Y3Ag3Zn8 [Immm] | DFT (r2SCAN) | volume: 18 Å³/atom
Ti3In2S6 [#2] | DFT (r2SCAN) | volume: 23 Å³/atom
Rb4Sb2S5 [#8] | r2SCAN+rVV10 | volume: 34 Å³/atom
HfMnNa2Te4 [#10] | r2SCAN+rVV10 | volume: 28 Å³/atom
IrRhCo2 [#99] | DFT (r2SCAN) | volume: 13 Å³/atom
AuIrCa2C [#123] | DFT (r2SCAN) | volume: 20 Å³/atom
Mg12Au2Ga5 [C2/m] | DFT (r2SCAN) | volume: 20 Å³/atom
C18H14Cl2CoN4 [#7] | r2SCAN+rVV10 | volume: 11 Å³/atom
Al5Mg3Sr4 [#194] | DFT (r2SCAN) | volume: 26 Å³/atom
Ag6Ba5 [#65] | DFT (r2SCAN) | volume: 35 Å³/atom
CaNi9Sn2 [P4/mbm] | DFT (r2SCAN) | volume: 13 Å³/atom
Heusler InNi2Mg | DFT (r2SCAN) | volume: 14 Å³/atom
Pt2Sn5 [R-3m] | DFT (r2SCAN) | volume: 24 Å³/atom
C12H12Cl2N2Zn [P21/m] | r2SCAN+rVV10 | volume: 11 Å³/atom
LaZn2As2 [P-3m1] | DFT (r2SCAN) | volume: 22 Å³/atom
NpCeLi2F8 [#82] | r2SCAN+U | volume: 13 Å³/atom
InAuNi2 [#119] | DFT (r2SCAN) | volume: 14 Å³/atom
Y5Ge4 [#64] | DFT (r2SCAN) | volume: 24 Å³/atom; vs experimental value: Y5Ge4 (Pnma): volume 24.04 Å³/atom (298 K, diffraction)
CaAg4Ga2 [P42/mnm] | DFT (r2SCAN) | volume: 19 Å³/atom
RbTlAsS3 [C2/m] | r2SCAN+rVV10 | volume: 30 Å³/atom
C15H12O2 [#4] | r2SCAN+rVV10 | volume: 9 Å³/atom
AlCo4Sc5 [#123] | DFT (r2SCAN) | volume: 16 Å³/atom
CdRh2La2 [#127] | DFT (r2SCAN) | volume: 23 Å³/atom
GaFe2 [#194] | DFT (r2SCAN) | volume: 13 Å³/atom